Calculated properties

HfCrN (space group Cmmm, No. 65) by PBEsol -> magnetization M 0.26 Bohr magnetons per atom
Ni (nickel) by PBEsol -> magnetization M 0.61 Bohr magnetons per atom; vs measured: saturation moment per atom = 0.61 μB (fcc, 298 K)
LuEuGa2 (space group Pbcm) by PBE+U -> magnetization M 1.79 Bohr magnetons per atom
Fe2Ni4GeSi (space group P4/mmm, No. 123) by LDA -> magnetization M 0.64 Bohr magnetons per atom
Mn6AlSi (space group Pm-3, No. 200) by LDA (remark: doubtful) -> magnetization M 0.26 Bohr magnetons per atom
VNiSi (space group F-43m) by LDA -> magnetization M 0.30 Bohr magnetons per atom
CrTeO3F (space group P21/c, No. 14) by PBE+U -> magnetization M 0.50 Bohr magnetons per atom
FeNiB2 (space group Imma, No. 74) by revPBE -> magnetization M 0.19 Bohr magnetons per atom
Na3Ag3NiO4 (space group P63mc) by PBE+U -> magnetization M 0.00 Bohr magnetons per atom
TiTaRuCo (space group Pmmm, No. 47), on the lattice of TiTaRuAl by PBEsol -> magnetization M 0.38 Bohr magnetons per atom
SnTiFe2H2 (space group Amm2, No. 38) by PBE -> magnetization M 0.39 Bohr magnetons per atom
Li2MnFeO4 (space group P2, No. 3), -0.5% biaxial strain in the (001) plane by PBE -> magnetization M 0.00 Bohr magnetons per atom
ScCrO3 (scandium chromite) (space group R3c, No. 161), spins ferromagnetic by PBE+U -> magnetization M 0.60 Bohr magnetons per atom
BaMn2SnO6 (space group P4/mmm, No. 123), at 6 GPa by r²SCAN -> magnetization M 0.60 Bohr magnetons per atom
MnZn (space group Pm-3m, No. 221) by PBE+SOC -> magnetization M 1.39 Bohr magnetons per atom
Cu2CoSnS4 (copper cobalt tin sulfide) (space group Fmm2, No. 42) by PBEsol0 -> magnetization M 0.00 Bohr magnetons per atom
SrRuO3 (space group I4/mcm) by AM05 -> magnetization M 0.26 Bohr magnetons per atom; vs measured: SrRuO3 (orthorhombic distorted perovskite (GdFeO3 type), Pnma): saturation moment per atom = 0.28 μB (high-field magnetization)
Sr2RuNbO6 (space group P4/mmm), +3% biaxial strain in the (001) plane by SCAN -> magnetization M 0.00 Bohr magnetons per atom
SrV2Ru2O9 (space group Cmc21, No. 36) by r²SCAN -> magnetization M 0.14 Bohr magnetons per atom
FeCo2Pt (space group P-6m2, No. 187), on the lattice of FeCo2Ni by PBEsol (remark: doubtful) -> magnetization M 0.75 Bohr magnetons per atom
SrCoNO2 (space group P4/mmm, No. 123) by PBEsol -> magnetization M 0.08 Bohr magnetons per atom
Mn3TeO6 (manganese orthotellurate) (space group R-3, No. 148), +1% uniaxial strain along [11-20] by PBEsol -> magnetization M 1.50 Bohr magnetons per atom
MnFe2PtNi8 (space group Pmmm, No. 47) by WC -> magnetization M 1.23 Bohr magnetons per atom
TiAl2NbCo8 (space group P3m1, No. 156) by r²SCAN (remark: doubtful) -> magnetization M 0.88 Bohr magnetons per atom
FeMn2Sn2 (space group Pnma, No. 62) by PBE -> magnetization M 1.43 Bohr magnetons per atom
Cr9GaGeSi (space group Pmm2, No. 25) by PBE -> magnetization M 0.00 Bohr magnetons per atom
Hf3V2Te10 (space group P-3m1, No. 164) by PBE+D3(BJ) -> magnetization M 0.17 Bohr magnetons per atom
NbMoO5 (space group Amm2, No. 38), -2.25% biaxial strain in the (001) plane, other dimensions held by PBEsol (remark: doubtful) -> magnetization M 0.03 Bohr magnetons per atom
CsCoB3F12 (space group Cm, No. 8) by PBE+U -> magnetization M 0.18 Bohr magnetons per atom
La2TiBiO6 (space group R3, No. 146) by PBEsol -> magnetization M 0.10 Bohr magnetons per atom
Fe2Mo (space group P63/mmc, No. 194) by PBE (remark: doubtful) -> magnetization M 0.40 Bohr magnetons per atom
CoCu (space group P-6m2) by LDA -> magnetization M 0.71 Bohr magnetons per atom